## Zn3HgSSeTe2 in Fmm2
r2SCAN meta-GGA results
cell volume per atom: 26.3 Å³/atom

## (110)-oriented L21 AlCo₂Mn surface, 6.0 Å film
r2SCAN meta-GGA results
remark: doubtful
surface energy γ: 2.36 J/m^2

## C15 Cr₂Ti, Ti-site Y (Y_Ti), 1 in 8
optB88-vdW results
average DOS within approximately ±0.4 eV of the Fermi level: 0.825 states/eV per atom

## PdCoGe₂Si₂ in R3m
MACE-MPA-0 (machine-learned potential) results
modulus of rigidity (Hill average): 33.15 GPa
Young's modulus (Voigt–Reuss–Hill average): 91.62 GPa
C11: 154.9 GPa
C12: 100.1 GPa
C13: 120.5 GPa
C33: 192.2 GPa

## CrAs2 in C2/m, (100) surface, 15.3 Å film
r2SCAN meta-GGA results
remark: doubtful: it includes the strain energy of another functional's geometry
surface energy γ: 0.62 J/m^2

## ReInBa₂O₆ in Fm-3m, In-site Zn (Zn_In), 1 in 4
r2SCAN meta-GGA results
lattice parameter a: 8.214 Å
average distance from the dopant site to its 6 nearest neighbors: 2.163 Å
relative change in volume per atom: -1.106 %

## Cs₂SiH₆ in P-3m1
HSE06 hybrid DFT results
computed minimum direct band gap: 3.340 eV

## (11-20)-oriented Zn₃HgSe₄ surface in P3m1, 10.1 Å film
DFT (PBEsol) results
ionisation energy: 5.51 eV

## MoW₂TaN₄ in P-6m2
r2SCAN meta-GGA results
cell volume per atom: 10.2 Å³/atom

## (100)-oriented ZnCu₂Au surface in I4/mmm, 5.6 Å film
r²SCAN+SOC results
surface energy γ: 1.39 J/m^2

## Lu₂O₂S in P-3m1, O-site Cl (Cl_O), 1 in 12
HSE06 hybrid DFT results
computed widest band gap in the vicinity of the Fermi level: 4.006 eV
computed gap between the highest occupied and lowest unoccupied levels: 0.000 eV
experiment: Lu2O2S (P-3m1): optical gap = 4.48 eV (at an unstated temperature, by diffuse reflectance, on a powder)

## VNiGe in Pnma, (110) surface, 7.7 Å film
r2SCAN meta-GGA results
vacuum work function: 4.31 eV

## CdZnO₄ in P2₁/c
DFT (PBEsol) results
remark: doubtful
electron effective mass m*: 1.32 m0

## ScIrGa2, (110) film, about 8 Å thick (on the ordered crystal's own axes), with Y for the outermost Sc
r2SCAN meta-GGA results
vacuum work function: 2.96 eV

## (010)-oriented Co₅Ir surface in Cm, 3.8 Å film
SevenNet-0 (machine-learned potential) results
surface energy γ: 2.62 J/m^2

## (100)-oriented InCo₂Nb₂ surface in P4/mbm, 7.0 Å film
MS0 results
average DOS within approximately ±0.2 eV of the Fermi level: 0.875 states/eV per atom

## LuYO₃ in Cm, Lu-site Ti (Ti_Lu) (site 2 of 3), 1 in 6
DFT (PBEsol) results
net μ_spin per cell: 1 μB
maximum atom-resolved spin moment: 0.669 μB

## LaScRu2O6 in R3
MACE-MPA-0 (machine-learned potential) results
bulk modulus K: 149 GPa

## (110)-oriented Al₄Ni₃Ru surface in P4/mmm, 6.2 Å film
DFT (PBEsol) results
vacuum work function: 4.82 eV

## Co₂NbTe₃ in P2₁/m
rVV10 results
lowest zone-centre optic mode frequency (negative when imaginary): 49.29 cm⁻¹

## (10-10)-oriented AlCrTaC surface in P6₃mc, 5.1 Å film
AM05 results
remark: doubtful
vacuum work function: 4.16 eV

## ZrHf₂N in Cmmm, N-site C (C_N), 1 in 9
r2SCAN meta-GGA results
lattice parameter a: 4.860 Å
unit-cell parameter b: 9.110 Å
lattice constant c: 3.207 Å
average distance from the dopant site to its 6 nearest neighbors: 2.270 Å
relative change in volume per atom: 0.509 %

## Nb2Ni3Si in P63/mmc, (10-10) surface, 8.3 Å film
vdW-DF3-opt2 results
average DOS within approximately ±0.2 eV of the Fermi level: 1.293 states/eV per atom

## (010)-oriented Al₂Sr₃Si₂ surface in Immm, 4.8 Å film
HSEsol results
remark: doubtful: it includes the strain energy of another functional's geometry
surface energy γ: 0.82 J/m^2